Simulation summary

## AlI$_{3}$ (space group P2$_{1}$/c)
PBE0 results
computed least direct gap: 5.13 eV

## NaGe$_{3}$P$_{3}$ (space group Pmc2$_{1}$)
HSE06 results
computed least direct gap: 2.10 eV

## BeAl2O4 (space group Pnma)
optB88-vdW results
computed least direct gap: 6.39 eV
measured: band gap 9.0 eV (single crystal, 300 K, estimate from VUV reflection and luminescence excitation spectra)

## rutile TiO$_{2}$ (space group P4$_{2}$/mnm), r²SCAN-relaxed geometry
an optimally tuned hybrid results
computed least direct gap: 3.39 eV
measured: smallest direct gap 3.2 eV (rutile)